DFT results

DFT-LDA run on monoclinic ZnBa2O3(001) (C2/c, no. 15), 18.7 Å thick film finished: electron affinity = 1.3 eV
HSE06@PBE run on HfSSe, sheet finished: electron affinity = 4.6 eV
GGA-PBEsol run on Ag3CuNi2Sn2 (Amm2), neutral Ag vacancy (next to 4 Ag, 4 Ni and 4 Sn), 32-atom cell finished: mean outward shift of the defect site's first shell of neighbours = -0.057 Å, largest shift of a host atom = 0.236 Å
HSE06@PBE run on trigonal YLaO3(11-20) (P3m1, no. 156), 5.7 Å thick film finished: calculated smallest direct gap = 4.005 eV
MACE-MPA-0 (machine-learned potential) run on orthorhombic WCoP(010) (Pnma, no. 62), 3.7 Å thick film finished: surface energy = 2.2 J/m²
GGA-PBE run on BeZn2S2Se (Imm2), (010) surface, 16.7 Å film (remark: doubtful: it includes the strain energy of another functional's geometry) finished: surface energy = 0.6 J/m²
GGA-PBEsol run on tetragonal ordered ZnS0.8Te0.2 (I-4m2, no. 119) finished: hole mass (harmonic mean over directions) = 0.447 m_e
GGA-PBE run on trigonal SnHfS4 (P3m1, no. 156), P substituting for S (site 1 of 4), on 1 of 16 sublattice sites (remark: doubtful) finished: net spin moment of the cell = 0.214 μB, largest spin moment on one atom = 0.079 μB
rVV10 run on monoclinic NiCdCl4 (C2/m, no. 12), ultrathin sheet, number of layers: 2 finished: mean distance to the nearest neighbour = 2.482 Å, height between the outermost atoms = 8.607 Å, mean spacing of the layers = 5.733 Å
GGA-PBEsol run on monoclinic ordered Sc0.4In0.4Al0.2N(100) (C2/m, no. 12), 9.1 Å thick film finished: surface energy = 2.6 J/m²
PBE+D3(BJ) run on orthorhombic WNbS4 (Pmma, no. 51), neutral S on the W site, 24-atom host supercell finished: mean outward shift of the defect site's first shell of neighbours = 0.078 Å, largest shift of a host atom = 0.190 Å
WC run on monoclinic Al5Co2(100) (C2/m, no. 12), 8.4 Å thick film (remark: doubtful: it includes the strain energy of another functional's geometry) finished: surface energy = 1.8 J/m²
HSE06 hybrid DFT run on rhombohedral B2NP(11-20) (R3m, no. 160), 7.3 Å thick film finished: ionization energy = 5.5 eV
HSE06 hybrid DFT run on trigonal CuLiClBr(11-20) (P3m1, no. 156), 11.6 Å thick film finished: calculated band gap = 4.0 eV
SCAN run on rhombohedral AlGaO3 (R3c, no. 161) finished: calculated band gap = 4.6 eV; vs experiment: AlGaO3 (alloy, R-3c): band gap = 6.45 eV (film, XPS energy-loss onset)
GGA-PBEsol run on NaSbTe2 (R-3m), (11-20) surface, 8.7 Å film finished: surface energy = 0.3 J/m²
rSCAN run on orthorhombic NbTaO5 (Pmc21, no. 26) (remark: doubtful: it includes the strain energy of another functional's geometry) finished: energy of mixing from Ta2O5 and Nb2O5 in the Pbam structure = 2.025 meV/atom
GFN1-xTB (tight binding) run on monoclinic SnSi2Ge3 (Cm, no. 8) finished: bulk modulus = 71 GPa
GGA-PBEsol run on L21 Ru2AlTi(110), 6.4 Å thick film finished: mean distance to the nearest neighbour = 2.533 Å, distance between the film's outermost nuclei = 4.425 Å, shortest distance between two atoms = 2.516 Å
PBE+D3(BJ) run on TaNbW2SeS7 (Pm) finished: formation energy = -1.0 eV per atom
DFT-LDA run on rhombohedral MgGeBr6 (R3, no. 146) finished: electron effective mass = 0.49 electron masses
r2SCAN meta-GGA run on trigonal CuAgI2(11-20) (P3m1, no. 156), 10.8 Å thick film finished: surface energy = 0.1 J/m²
WC run on L10 FeNi(110) (P4/mmm, no. 123), 8.7 Å thick film finished: magnetic moment = 1.7 μB per atom
GGA-PBE run on tetragonal SnCdNa2S4(001) (I-42m, no. 121), 13.1 Å thick film (remark: doubtful: it includes the strain energy of another functional's geometry) finished: surface energy = 0.6 J/m²
mBJ run on orthorhombic Nb2AlScO8 (C222, no. 21) (remark: doubtful) finished: electron effective mass = 0.64 electron masses
HSE03 run on trigonal SnSSe (P3m1, no. 156), ultrathin sheet, number of layers: 2 (remark: doubtful) finished: ionization energy = 6.8 eV
GGA-PBE run on Ga8P3As2Sb3 (Pm) finished: calculated gap between filled and empty levels = 0.000 eV
DFT-LDA run on rhombohedral FeBr3 (R-3, no. 148), ultrathin sheet, 1L finished: largest spin moment on one atom = 3.656 μB
PBE+D3(BJ) run on cubic PbSn3Cs4Cl12 (Im-3m, no. 229) (remark: doubtful: it includes the strain energy of another functional's geometry) finished: formation energy = -1.7 eV per atom
GGA-PBEsol run on monoclinic ordered NiGe0.625Si0.375 (Pm, no. 6) finished: density of states within about 0.4 eV of the Fermi level = 0.313 states/eV per atom
PW91 run on HfTiSi2 (Pmn21), (100) surface, 3.7 Å film finished: density of states within about 0.2 eV of the Fermi level = 0.721 states/eV per atom
DFT-LDA run on rhombohedral BiSnSbTe4 (R3m, no. 160), ultrathin sheet, number of layers: 2 finished: electron affinity = 4.6 eV